{"compound": "Na3Cu9Hf4Ti2O18", "space_group": "C2", "method": "r²SCAN", "incompressibility [GPa]": 119}
{"compound": "MoHf₂O₆", "space_group": "P1̄", "method": "r2SCAN+U", "incompressibility [GPa]": 239}
{"compound": "MoCu₂O₄", "space_group": "P2/c", "method": "r2SCAN+U", "incompressibility [GPa]": 70}
{"compound": "Au₃Ge₂Si₃P₆", "space_group": "I4̄3m", "method": "r²SCAN", "incompressibility [GPa]": 92}
{"compound": "ZrHfCaN₃", "space_group": "P3̄m1", "method": "r²SCAN", "incompressibility [GPa]": 204}
{"compound": "AlWO4", "space_group": "Cmmm", "method": "r2SCAN+U", "incompressibility [GPa]": 258}
{"compound": "GeSiHI", "space_group": "P3m1", "method": "r2SCAN+rVV10", "incompressibility [GPa]": 27}
{"compound": "Zr₂Li₂N₃", "space_group": "R3̄m", "method": "r²SCAN", "incompressibility [GPa]": 167}
{"compound": "Ga7AlSb4As4", "space_group": "P2", "method": "r2SCAN+rVV10", "incompressibility [GPa]": 65}
{"compound": "Sn₂Co₄CaSb₁₀", "space_group": "P1", "method": "r2SCAN+rVV10", "incompressibility [GPa]": 94}
{"compound": "chalcopyrite cadmium germanium arsenide", "space_group": "I4̄2d", "method": "r2SCAN+rVV10", "incompressibility [GPa]": 64, "lab value": "bulk modulus 69.9 GPa (from the measured elastic constants of Hailing et al. 1982)"}
{"compound": "ZnGe₂Cl₆", "space_group": "P3̄1m", "method": "r²SCAN", "incompressibility [GPa]": 14}
{"compound": "NbTiCN", "space_group": "R3m", "method": "r²SCAN", "incompressibility [GPa]": 293}
{"compound": "ScZrNi4B4C2", "space_group": "P4mm", "method": "r²SCAN", "incompressibility [GPa]": 217}
{"compound": "chalcopyrite lithium gallium telluride", "space_group": "I4̄2d", "method": "r2SCAN+rVV10", "incompressibility [GPa]": 32}
{"compound": "V₂PbSrLi₂O₈", "space_group": "Pc", "method": "r²SCAN", "incompressibility [GPa]": 51}
{"compound": "TlSiTe₃", "space_group": "R3̄", "method": "r²SCAN", "incompressibility [GPa]": 19}
{"compound": "Li3Ca2NbP4", "space_group": "P-3m1", "method": "r²SCAN", "incompressibility [GPa]": 51}
{"compound": "SrPbLa2Ni2Ru2O12", "space_group": "P1", "method": "r²SCAN", "incompressibility [GPa]": 161}
{"compound": "Ca2RuC18H18Br6", "space_group": "P-3", "method": "r2SCAN+rVV10", "incompressibility [GPa]": 45}
{"compound": "MoV₂C₃", "space_group": "P6̄m2", "method": "r²SCAN", "incompressibility [GPa]": 329}
{"compound": "SiB₄O₈", "space_group": "C2", "method": "r²SCAN", "incompressibility [GPa]": 190}
{"compound": "Sr7Y2O10", "space_group": "R-3m", "method": "r2SCAN+rVV10", "incompressibility [GPa]": 109}
{"compound": "ordered Ga₀.₅Al₁.₅O₃", "space_group": "Ia3̄", "method": "r²SCAN", "incompressibility [GPa]": 233}